Computed values

crystal; symmetry; theory; remark; result; observed
TiWSi4; F222; r²SCAN, with independent particles; -; "imaginary part of the film's refractive index at 365 nm 2.32; n_film(365 nm) 3.91"; -
BiTeI; F-43m; r²SCAN+rVV10; -; heat of formation -0.39 eV atom⁻¹; BiTeI (P3m1): formation enthalpy -82.58 kJ/mol (298 K, EMF data of Aliev and Babanly 2008)
rutile NbO2; -; r²SCAN, from the optical spectrum; -; free-carrier plasma energy 4.59 eV; -
BaLa2Th(BO3)4; P-1; DFT (r2SCAN); -; "crystallographic density Dx 5.52 g cm⁻³; signed distance to the hull of all other phases (positive above) 36 meV per atom; E_coh per atom 7.02 eV atom⁻¹"; -
InSb-IV; Cmcm; r²SCAN+rVV10; -; atomic volume 27.9 A^3/atom; InSb (F-43m): volume 33.98 Å³/atom (diffraction)
Ca2Y6SbSe7; Fm-3m; DFT (r2SCAN); -; "median-to-maximum ratio of the plasma frequencies along the three principal axes 1; flat-surface solar absorptance 51 %; daylight transmittance at a film thickness of 200 nm 5 %; LSPR quality factor −ε′/ε″ (λ = 555 nm) 0.00; optical reflectivity at a wavelength of 555 nm 9 %; difference in reflectivity between polarization directions at a wavelength of 555 nm 0 points"; -
AgI; P63mc; optB86b-vdW; -; "crystallographic density Dx 6.15 g cm⁻³; signed distance to the hull of all other phases (positive above) -71 meV per atom"; AgI (iodyrite, hexagonal, P63mc): density 5.69 g/cm³ (specific gravity)
Sc3ZnC; Pm-3m; DFT (r2SCAN); -; K0 100 GPa; -
Tl2CaS2; R-3m; r²SCAN+rVV10; -; "crystallographic density Dx 6.22 g cm⁻³; signed distance to the hull of all other phases (positive above) 14 meV per atom; E_coh per atom 3.85 eV atom⁻¹"; -
Zr3SeS5; Cm; r²SCAN+rVV10; -; heat of formation -1.64 eV atom⁻¹; -
Sr2PaP3; Immm; r²SCAN+rVV10; without LO-TO splitting; highest Γ-point phonon frequency 276 cm⁻¹; -
rhombohedral BaBiO3; -; DFT (r2SCAN); -; atomic volume 16.6 A^3/atom; volume 16.58 Å³/atom (diffraction)